MACE-MPA-0 (machine-learned potential) run on NpPd3 in P63/mmc finished: volume = 18 Å³ per atom; vs expt.: NpPd3 (Pm-3m): volume = 16.84 Å³/atom (diffraction)